DFT results

Cu2CdSiSe2Te2 (space group Fmm2) (-2.25% equibiaxial strain in (100), other strain components zero) was studied in r2SCAN meta-GGA, where its strain energy per atom equals 11.61 meV atom⁻¹ and its half-trace of the in-plane stress tensor (compression negative) equals -3.361 GPa.
Within DFT (PBEsol), ordered Mg0.2Cd0.4Zn0.4O (space group C222_1) is found to have a median optical transition energy E_med of 4.318 eV and a total-energy difference E − E(ordered I-4m2) of -3.765 meV atom⁻¹.
BaAl4O7 (space group C2/c) was studied in r2SCAN meta-GGA, where its effective mass of electrons equals 0.43 mₑ.
Within r2SCAN meta-GGA, CO2 (space group C2/c) (pressure: 1.5 GPa) is found to have an effective mass of electrons of 0.68 mₑ.
Within DFT (PBEsol), Co3Pt5 (space group P4/mmm) is found to have a longitudinal sound speed in the polycrystalline material of 4.863 km/s, a S-wave velocity of the polycrystalline material of 2.583 km/s and a Debye temperature derived from elastic moduli of 361.0 K.
LiSr2AgP2 (space group P-6m2) was studied in r2SCAN meta-GGA, where its hole conductivity effective mass (directional harmonic mean) equals 0.169 mₑ, its Voigt–Reuss–Hill shear modulus equals 39.42 GPa, its polycrystalline Young's modulus (Hill) equals 95.46 GPa, its C11 equals 126.2 GPa and its C12 equals 35.14 GPa.
Within DFT (PBEsol), ordered Sn0.2Ge0.8Se (space group Immm) (ε_[001] = +1%, uniaxial) is found to have a strain energy per atom of 0.561 meV atom⁻¹ and a uniaxial stress σ (positive in tension) of 0.847 GPa.
Within MACE-MPA-0 (machine-learned potential), ordered Mg0.4Zn0.6S (space group Imm2) (ε_[010] = -0.5%, uniaxial) is found to have an atomic volume of 21 Å3/atom.
In experiments on PtTe2 (P-3m1), the volume is 24.43 Å³/atom (diffraction). PtTe2 (space group P2_1/c) was studied in optB88-vdW, where its atomic volume equals 27 Å3/atom.
Within r2SCAN meta-GGA, ordered Mg0.25Cd0.25Hg0.5Te (space group R3m) is found to have a hole conductivity effective mass (directional harmonic mean) of 0.089 mₑ, a Voigt–Reuss–Hill shear modulus of 13.86 GPa, a polycrystalline Young's modulus (Hill) of 37.24 GPa, a C11 of 62.76 GPa and a C12 of 30.73 GPa.
As measured, unstrained Ag2GeS3 (Cmc21) has a band gap of 2.04 eV (powder, UV-vis diffuse reflectance). Within evGW0@r2SCAN, Ag2GeS3 (space group Cmc2_1) (+1.6% isotropic strain within the (100) plane) is found to have a theoretical band gap of 1.6 eV.
Within r2SCAN meta-GGA, V3Se2Te4 (space group P-6m2) is found to have a theoretical band gap of 0.0 eV.
La6P3As2Bi (space group C2/m) was studied in PET-OMat-S (machine-learned potential), where its formation enthalpy equals -1.5 eV atom⁻¹.
Within r2SCAN meta-GGA, Ti3MoAl2 (space group Cmmm) is found to have a near-Fermi-level density of states (DOS, window half-width ≈ 0.2 eV) of 0.364 states/eV per atom, a Voigt–Reuss–Hill shear modulus of 67.48 GPa, a polycrystalline Young's modulus (Hill) of 174.7 GPa, a Poisson's ratio ν_H in the Hill approximation of 0.294, a longitudinal sound speed in the polycrystalline material of 6.742 km/s and a S-wave velocity of the polycrystalline material of 3.640 km/s.
Within r2SCAN meta-GGA, Mn3Si (space group P63/mmc) (remark: not the ground state) is found to have a net magnetization of 2.4 μB per atom.
Within MS0, cubic double perovskite Pb2ScNbO6 is found to have a formation enthalpy of -2.4 eV atom⁻¹.
Within r2SCAN+rVV10, WTe3 (space group Cmcm) (under +3.6% shear between [001] and [100]) is found to have a mean nearest-neighbour distance of 2.786 Å, a shortest W nearest-neighbour distance of 2.760 Å and a longest W–X distance (X = first-shell neighbor) of 2.879 Å.
Within DFT (PBEsol), Co2CuAl4 (space group C2/m) is found to have a theoretical band gap of 0.0 eV.
ordered In0.8Ga0.2P0.6As0.4 (space group Imm2) (+1% isotropic strain within the (001) plane) was studied in HSE06 hybrid DFT, where its longest Ga–X distance (X = first-shell neighbor) equals 2.465 Å and its lattice strain Δd/d_0 of the (001) planes equals -1.395 %.
TiAg6Al (space group Pmm2) was studied in vdW-DF-C09, where its atomic volume equals 16 Å3/atom.
Sn4N5 (space group C2/m) was studied in WC (remark: doubtful: it includes the strain energy of another functional's geometry), where its formation enthalpy equals 0.1 eV atom⁻¹.
Within DFT-LDA, PuIn2 (space group Fd-3m) is found to have a near-Fermi-level density of states (DOS, window half-width ≈ 0.2 eV) of 2.512 states/eV per atom, a spin polarisation in the vicinity of the Fermi level of 84.54 % and a maximum site-projected spin moment of 5.363 μ_B.
Within r2SCAN meta-GGA, ordered ReS0.5Se0.5Te (space group P3m1) is found to have a near-Fermi-level density of states (DOS, window half-width ≈ 0.2 eV) of 0.858 states/eV per atom.
Within AM05, Li2ScMnSe4 (space group P2/m) is found to have a near-Fermi-level density of states (DOS, window half-width ≈ 0.2 eV) of 0.231 states/eV per atom, a spin polarisation in the vicinity of the Fermi level of 99.65 % and a maximum site-projected spin moment of 3.818 μ_B.
BaSrAu2Sn (space group Cm) was studied in DFT (PBEsol), where its near-Fermi-level density of states (DOS, window half-width ≈ 0.4 eV) equals 0.403 states/eV per atom and its relative energy taking the Imm2 atomic ordering with 100% unlike-species pairs as zero equals -2.986 meV atom⁻¹.
In experiments on CCl2F2 (Fdd2), a = 10.168, b = 14.964, c = 5.1 Å (1.5 K, powder neutron diffraction, on the paper's own axes). Within r2SCAN+D3(BJ), CCl2F2 (space group Fdd2) is found to have a b of 14.77 Å, a c-axis length of 5.068 Å, a crystal density of 2.133 g/cc and a mean nearest-neighbour distance of 1.511 Å.
Within PET-OMat-S+D3(BJ) (machine-learned potential), LuSeCl (space group Pmmn) (remark: without LO-TO splitting) is found to have an ω_max(Γ) of 250 1/cm.
Sr2SnTe5 (space group Cm) was studied in DFT (PBEsol), where its formation enthalpy equals -0.8 eV atom⁻¹.
Within PET-OMat-S (machine-learned potential), La3Cu (space group Imm2) is found to have an atomic volume of 31 Å3/atom.
Ru2CoAl2 (space group I4/mmm) was studied in r2SCAN meta-GGA, where its near-Fermi-level density of states (DOS, window half-width ≈ 0.2 eV) equals 0.345 states/eV per atom, its spin polarisation in the vicinity of the Fermi level equals -1.40 % and its maximum site-projected spin moment equals 2.277 μ_B.
Zr5NbC5 (space group C2/m) (ε_[001] = +1.5%, uniaxial) was studied in PET-OMAD-S (machine-learned potential), where its atomic volume equals 14 Å3/atom.
Ni8PdAuSn2 (space group P-1) was studied in DFT (PBEsol), where its theoretical band gap equals 0.0 eV.